compound	symmetry	method	result	experiment
Ca1 F1 H1	P4/nmm, #129	HSE06	theoretical least direct gap 3.81 eV	-
Cr4NbN5 (chromium niobium nitride)	P-6m2, #187	HSE06	theoretical least direct gap 0.69 eV	-
Cl1 N1 O2	P21, #4	HSE06	theoretical least direct gap 4.79 eV	-
SrTiN2	P4/nmm	HSE06	theoretical least direct gap 1.96 eV	band gap = 1.63 eV (polycrystal, optical absorption edge)
B1 Cs1 S1 Te1	C2/m, #12	HSE06	theoretical least direct gap 2.59 eV	-
ZrCl4	P2/c	r2SCAN+rVV10	theoretical least direct gap 3.94 eV	-
Ge2 O5 Rb2	R-3c, #167	HSE06	theoretical least direct gap 5.04 eV	-
Li2CuNbS4 (lithium copper niobium sulfide)	P31, #144	HSE06	theoretical least direct gap 3.10 eV	-
CsNaSn2O3	R32	HSE06	theoretical least direct gap 2.39 eV	-
CaZrF6 (calcium zirconium fluoride)	Cmme, #67	HSE06	theoretical least direct gap 8.63 eV	-
B1 Be1 Li1 N2	Cm, #8	HSE06	theoretical least direct gap 4.30 eV	-
Bi3 Cs1 I2 O4	Amm2, #38	HSE06	theoretical least direct gap 3.00 eV; density 6.93 g/cm³	-
BaCuBr3 (barium copper bromide)	Cc, #9	HSE06	theoretical least direct gap 4.14 eV	-
CsAgSnF6 (cesium silver tin fluoride)	P312, #149	HSE06	theoretical least direct gap 4.64 eV	-
KBi2NbO6 (potassium bismuth niobium oxide)	P-3, #147	HSE06	theoretical least direct gap 3.80 eV; density 5.18 g/cm³	-
LiBiS2 (lithium bismuth sulfide)	I41/amd, #141	HSE06	theoretical least direct gap 1.20 eV	-
Ag1 C2 O6 Rh1	P-3c1, #165	HSE06	theoretical least direct gap 3.85 eV	-
Cs2Te4O9	R3m	HSE06	theoretical least direct gap 2.21 eV	-
CaTiN2 (calcium titanium nitride)	Pmmn, #59	HSE06	theoretical least direct gap 1.80 eV	-
C3 N6 Sc2	C2/m, #12	HSE06	theoretical least direct gap 4.36 eV	-
antifluorite Mg2Ge	Fm-3m, #225	HSE06	theoretical least direct gap 1.71 eV; density 3.10 g/cm³; energy above competing phases -74 meV/atom	smallest direct gap = 1.6 eV (fluorite, Γ15 to Γ1 transition, from optical spectra), density = 3.09 g/cm³ (298 K)
Cs2HfO3 (cesium hafnium oxide)	Cmcm, #63	HSE06	theoretical least direct gap 5.45 eV	-
KZnP (potassium zinc phosphide)	P63/mmc, #194	HSE06	theoretical least direct gap 1.77 eV	-
BaPb3SnS5	R3m	HSE06	theoretical least direct gap 1.11 eV	-
Sr3Al2O6 (strontium aluminum oxide)	I4/mmm, #139	HSE06	theoretical least direct gap 3.86 eV	Sr3Al2O6 (Pa-3): band gap = 6.3 eV
La2ZnNiO6 (lanthanum zinc nickel oxide)	R-3, #148	HSE06	theoretical least direct gap 2.66 eV	-
AsPTe2I2	P3m1	HSE06	theoretical least direct gap 1.34 eV	-
LuAuO2 (lutetium gold oxide)	P63/mmc, #194	r2SCAN	theoretical least direct gap 2.97 eV	-
CaPb2F6	I4/mmm	HSE06	theoretical least direct gap 6.09 eV	-
H1 Li1 O1	P4/nmm, #129	HSE06	theoretical least direct gap 5.93 eV	-
RbTe4	P21/c	HSE06	theoretical least direct gap 0.80 eV; theoretical band gap with spin-orbit coupling 0.65 eV	-
SrBeO2	R-3c	PBE0	theoretical least direct gap 6.27 eV; density 4.08 g/cm³	-